Within HSE06@PBE, a sheet of GaS (uniaxial Δa/a0 = -1.6%, with a the shortest lattice vector) is found to have a computed band gap of 3.5 eV.
Hg3S2Te (space group C2) was studied in PBE+D3, where its computed band gap equals 0.5 eV.
Within DFT-PBEsol, Sn2AlAgNa4 (space group C2/m) is found to have a computed band gap of 0.0 eV.
Within DFT-HSE06, a sheet of TaMoTe4 is found to have a computed band gap of 0.0 eV.
Within DFT-HSE06, NbVO4 (space group P21) (remark: doubtful: the step to a band edge, which was taken from another method's bands, may not hold here) is found to have a computed band gap of 1.8 eV.
Experimentally, AlN (hexagonal) has a band gap of 6.2 eV (300 K, direct). Within revPBE+D3(BJ), AlN (space group P-6m2) is found to have a computed band gap of 0.2 eV.
Within GW (G0W0 from PBE), 2H-InCuO2 (space group P63/mmc) is found to have a computed band gap of 1.5 eV.
CdZnBe10O12 (space group P1) (+3% equibiaxial strain in (010), other strain components zero) was studied in DFT-PBE, where its computed band gap equals 2.9 eV.
CSi2O6 (space group C2) was studied in GW (G0W0 from PBE), where its computed band gap equals 9.2 eV.
Within DFT-r2SCAN, Ti8CN3 (space group P2/m) (at 9 GPa) is found to have a computed band gap of 0.0 eV.
Zr2HfGeS8 (space group Pmm2) was studied in DFT-PBE, where its computed band gap equals 0.0 eV.
Measurements on unstrained InP (zinc-blende, F-43m) find a band gap of 1.29 eV. NaCl-type InP (using the InAs cell parameters) was studied in DFT-PBE, where its computed band gap equals 0.0 eV.
Al2GaSb3 (space group P3m1) was studied in HSE06@PBE, where its computed band gap equals 1.0 eV.
Pt4SSe3Te4 (space group P3m1) (ε = +2% along [0001], all other strain components zero) was studied in DFT (LDA), where its computed band gap equals 0.0 eV.
Within TPSS, BiInCu4 (space group P-6m2) is found to have a computed band gap of 0.0 eV.
In experiments on unstrained SbO2 (Pna21), the band gap is 3.26 eV (powder, UV-vis absorption at room temperature). Within HSE06@PBE, beta-SbO2 (space group C2/c) (+3% [100] uniaxial strain) is found to have a computed band gap of 3.2 eV.
Pd2Ti2GeSi (space group Pmn21) (using the Ti2Ni2GeSi cell parameters) was studied in vdW-DF-C09, where its computed band gap equals 0.0 eV.
A sheet of WMoS4 was studied in DFT (LDA), where its computed band gap equals 1.7 eV.
As measured, SiC (6H, P63mc) has a band gap of 3.0 eV (298 K). SiC (space group C2/c) was studied in optB86b-vdW, where its computed band gap equals 0.0 eV.
cubic ZrPbO3 was studied in revPBE, where its computed band gap equals 2.5 eV.
Within HSE03, BiSbTe3 (space group R3m) is found to have a computed band gap of 0.3 eV.
In experiments on unstrained PbBr2 (Pnma), the band gap is 4.23 eV (from exciton spectrum). Within rev-vdW-DF2, PbBr2 (space group Cmce) (ε_biax = -0.5% in the (001) plane) is found to have a computed band gap of 2.4 eV.
NbBiC2 (space group P63mc) was studied in r²SCAN+D3(BJ)-ATM, where its computed band gap equals 0.6 eV.
Within optB88-vdW, SnSi7 (space group P3m1) (-1% biaxial strain in the (0001) plane) is found to have a computed band gap of 0.0 eV.